1. Fe$_{5}$Ge (P$\bar{3}$m1): HSE06 transverse acoustic velocity v$_{T}$ in polycrystalline form 2.911 km s⁻¹, Debye characteristic temperature from elastic data 416.8 K
2. Rb4OCl2 (I4/mmm): PBEsol Hill shear modulus 7.77 GPa, E$_{Hill}$ 20.08 GPa, C$_{11}$ 36.03 GPa, C$_{12}$ 3.26 GPa, C$_{13}$ 8.11 GPa
3. CuNiSn4 (R-3m): PBEsol minimum optical phonon frequency ω$_{min}$ at the Γ point (imaginary modes negative) 67.73 cm⁻¹
4. Ag$_{3}$La$_{2}$Ba (P4/mmm): PBEsol enthalpy of formation -0.21 eV/atom
5. PbSi3CGe3 (Pmm2): HSE06 V/N 20.2 Å^3/atom
6. In$_{3}$Ga$_{2}$As$_{3}$Sb$_{2}$ (Imm2): PBEsol enthalpy of formation -0.14 eV/atom
7. Al3PAs2 (I-4m2): PBEsol minimum optical phonon frequency ω$_{min}$ at the Γ point (imaginary modes negative) 88.33 cm⁻¹, mean electronic dielectric constant ε$_{∞}$ 9.188, static refractive index n(0) averaged over directions 3.031
8. ScInO$_{3}$ (R32): vdW-DF (remark: doubtful: it includes the strain energy of another functional's geometry) enthalpy of formation -2.74 eV/atom
9. AgInSnTe3Se (P1): PBEsol enthalpy of formation -0.22 eV/atom
10. WRh2Ni (I4/mmm): PET-OMat-S (machine-learned potential) (remark: without LO-TO splitting) highest-frequency Γ mode without LO–TO splitting 228 cm⁻¹
11. rock-salt GaP (Fm$\bar{3}$m): HSE06 V/N 16.7 Å^3/atom; vs experiment: GaP (F-43m): volume = 20.24 Å³/atom (diffraction)
12. B3N2As (P3m1), at 6 GPa: PBEsol D(E) averaged from about 0.2 eV below to about 0.2 eV above E$_{F}$ 0.106 states/eV per atom, intraband plasma frequency ω$_{p}$ (isotropic average) 4.824 eV, unscreened plasma energy in the basal plane 5.205 eV, ω$_{p}$ ∥ c 3.956 eV, directionally averaged resistivity–mean free path product 17.73 10⁻¹⁶ Ω m², basal-plane ρλ 15.81 10⁻¹⁶ Ω m²
13. Ti$_{6}$As (P$\bar{3}$1m): LDA (remark: without LO-TO splitting) highest-frequency Γ mode without LO–TO splitting 366 cm⁻¹
14. Ga$_{2}$In$_{5}$Sb$_{3}$As$_{4}$ (R3m): HSE06 (remark: doubtful: it includes the strain energy of another functional's geometry) enthalpy of formation -0.27 eV/atom
15. chalcopyrite GaCuS$_{2}$, -3% uniaxial strain along [110]: PET-OMat-S (machine-learned potential) (remark: without LO-TO splitting) highest-frequency Γ mode without LO–TO splitting 350 cm⁻¹; vs experiment: unstrained GaCuS2 (chalcopyrite, I-42d): highest zone-centre phonon = 372 cm⁻¹ (Raman spectroscopy)
16. KYNa$_{2}$I$_{5}$Br (P1): HSE06 theoretical density 3.484 g cm⁻³, mean distance to the closest neighbouring atom 3.043 Å, unit-cell edge length a 8.035 Å, b-axis lattice constant 8.028 Å, unit-cell edge length c 8.664 Å, average nearest-neighbor distance at the 3-coordinate K site 3.411 Å
17. Pd$_{3}$Na$_{2}$ (C2/m): HSE06 D(E) averaged from about 0.4 eV below to about 0.4 eV above E$_{F}$ 0.303 states/eV per atom
18. AlPtTi$_{6}$ (Pm$\bar{3}$): AM05 V/N 15.7 Å^3/atom
19. Sr$_{2}$LiNSe (P4/mmm): SevenNet-l3i5 (machine-learned potential) minimum optical phonon frequency ω$_{min}$ at the Γ point (imaginary modes negative) 64.46 cm⁻¹
20. MgTlF3 (Pm-3m), at 2 GPa: M06-SX computed E$_{g}$^dir 5.575 eV
21. NbTiGe (Pmmn): BEEF-vdW D(E) averaged from about 0.2 eV below to about 0.2 eV above E$_{F}$ 0.673 states/eV per atom
22. GaSiO3 (P-31m): PBEsol+D3(BJ) effective mass of electrons 0.38 m_0
23. PdV$_{8}$ (I4/mmm), at 1.5 GPa: r2SCAN unit-cell edge length a 8.866 Å, unit-cell edge length c 3.042 Å, theoretical density 7.139 g cm⁻³, mean distance to the closest neighbouring atom 2.540 Å, minimum first-shell distance around Pd 2.638 Å, maximum distance from Pd to its first-shell neighbors 3.042 Å
24. Al$_{3}$Ru$_{4}$Ti (P4/mmm): r2SCAN theoretical density 8.166 g cm⁻³, mean distance to the closest neighbouring atom 2.594 Å, unit-cell edge length a 4.246 Å, unit-cell edge length c 6.012 Å, average nearest-neighbor distance at the 8-coordinate Ti site 2.615 Å
25. Mg$_{2}$Na$_{2}$AsSb (P4mm): r2SCAN enthalpy of formation -0.71 eV/atom
26. NiAgCu3 (Imm2), +3% biaxial strain in the (001) plane, other dimensions held: PBEsol minimum optical phonon frequency ω$_{min}$ at the Γ point (imaginary modes negative) 91.12 cm⁻¹
27. PtSrO$_{3}$ (Cmcm): r2SCAN+D3(BJ) V/N 12.3 Å^3/atom
28. Al$_{3}$Cu$_{4}$Ti (I4/mmm): PBEsol minimum optical phonon frequency ω$_{min}$ at the Γ point (imaginary modes negative) 113.7 cm⁻¹
29. Cs3K2AuSb2 (R-3m): r2SCAN+D3(BJ) computed VBM–CBM gap 1.66 eV
30. CuCsSe (Cmcm): r2SCAN computed VBM–CBM gap 1.75 eV
31. Ru$_{4}$FeMnTa$_{2}$ (I4/mmm): HSE12s polycrystalline longitudinal sound velocity 5.835 km s⁻¹, transverse acoustic velocity v$_{T}$ in polycrystalline form 3.223 km s⁻¹, Debye characteristic temperature from elastic data 436.9 K
32. AlB$_{2}$N$_{3}$ (Imm2), -1% biaxial strain in the (010) plane: LAK computed E$_{g}$^dir 4.309 eV